According to LDA+SOC, tetragonal rutile vanadium(IV) oxide (sheared by +4.5% between the [001] and [100] axes) has a net spin moment of 0.30 Bohr magnetons per atom.
According to MACE-MPA-0 (machine-learned potential), strontium lanthanum gallate [I4mm] has an average volume per atom of 13.6 Å^3/atom.
At the MACE-MPA-0 (machine-learned potential) level, MnPt₂Li [Fm3̄m] (remark: not the ground state) shows a Voigt–Reuss–Hill shear modulus of 32.75 GPa, a VRH Young's modulus of 91.39 GPa, an elastic stiffness coefficient c11 of 151.1 GPa, an elastic stiffness coefficient c12 of 142.4 GPa, an elastic stiffness coefficient c44 of 89.48 GPa and a Poisson's ratio (Voigt–Reuss–Hill average) of 0.395.
According to SCAN, TiVCrN₃ [P3m1] has a net spin moment of 0.66 Bohr magnetons per atom.
According to r²SCAN, Ca₂ScO₃F [P4/nmm] has a hole effective mass (harmonic mean over directions) of 1.701 m_0.
According to revTPSS, ScCrB₄ [Cmmm] (remark: doubtful: it includes the strain energy of another functional's geometry) has a ΔEf of -0.74 eV/atom.
According to MACE-MPA-0 (machine-learned potential), FeIr₂Zn [P4/mmm] (remark: not the ground state) has an elastic stiffness coefficient c44 of 102.4 GPa, a Poisson's ratio (Voigt–Reuss–Hill average) of 0.330, a longitudinal wave speed cL in a polycrystal of 4.683 km/s, a polycrystalline transverse sound velocity of 2.358 km/s and an elastic Debye temperature θD of 327.3 K.
According to MACE-MPA-0 (machine-learned potential), Pb₄SnSe₅ [R3̄m] has a ΔEf of -0.55 eV/atom.
According to CHGNet 0.3.0 (machine-learned potential), ZrFeCo4 [F-43m] (-2.4% biaxial strain in the (001) plane) has an average volume per atom of 12.5 Å^3/atom.
At the LDA level, VSn₃S₄Te₄ [P3m1] shows an electronic density of states near the Fermi level (within about 0.4 eV) of 0.469 states/eV per atom, a spin polarization near the Fermi level of 28.59 % and a highest spin magnetic moment among all atomic sites of 1.425 μB.
At the PBEsol level, WNb₂O₆ [C222] shows an electronic density of states near the Fermi level (within about 0.2 eV) of 0.700 states/eV per atom.
At the r²SCAN level, WIr₅ [Amm2] shows a longest W bond length in the first coordination shell of 2.772 angstrom.
According to WC, TaW3 [Immm] has a calculated band gap of 0.00 eV.
According to mBEEF, NiHf [R-3m] has an electronic density of states near the Fermi level (within about 0.2 eV) of 0.633 states/eV per atom, an average electron speed at the Fermi level of 4.836 10⁵ m/s and an energy difference ΔE with respect to the P31m phase of 261.0 meV per atom.
According to rMS-RPBEl, CaPdP [P6₃/mmc] (ε_biax = +2% in the (101̄0) plane) has an electronic density of states near the Fermi level (within about 0.2 eV) of 0.526 states/eV per atom, an E_strain of 6.884 meV per atom and an average in-plane stress (σxx + σyy)/2 (tensile > 0) of 2.579 GPa.
According to evGW0@r²SCAN, BTe3O3F15 [P63/m] (-1.5% biaxial strain in the (0001) plane) has a calculated lowest direct bandgap of 9.673 eV.
At the MACE-MPA-0 (machine-learned potential) level, Ba₂Pd₂Ag [C2/c] shows a compression modulus of 41 GPa.
According to vdW-DF2, RbSbTe2 [R3m] has an elastic stiffness coefficient c13 of 15.61 GPa, an elastic stiffness coefficient c33 of 42.07 GPa, an elastic stiffness coefficient c44 of 13.40 GPa, a Poisson's ratio (Voigt–Reuss–Hill average) of 0.276, a longitudinal wave speed cL in a polycrystal of 2.991 km/s and a polycrystalline transverse sound velocity of 1.664 km/s.
According to r²SCAN, Li₅HF₄ [R3̄m] has a calculated lowest direct bandgap of 6.548 eV.
At the LDA level, Na₂Au₂SeS₅ [C2] (remark: doubtful: it includes the strain energy of another functional's geometry) shows a ΔEf of -0.34 eV/atom.
When MnTe2 (Pa-3) is measured, the highest zone-centre phonon is 183 cm⁻¹ (single crystal, polarised Raman scattering). At the LDA level, 1T-manganese ditelluride (remark: without LO-TO splitting) shows a highest-frequency Γ mode without LO–TO splitting of 255 cm⁻¹.
At the PET-OMat-S (machine-learned potential) level, NbSb [P213] shows an average volume per atom of 20.4 Å^3/atom.
At the PBEsol level, RbKAuAs [P2₁/m] (remark: doubtful) shows a hole effective mass (harmonic mean over directions) of 1.508 m_0.
At the r²SCAN+D3(BJ) level, W₂MoSe₃STe₂ [P1] (ordered Cm structure with 17% unlike-atom pairs) shows a ΔE relative to the Cm ordered structure (42% unlike pairs) of -6.643 meV per atom.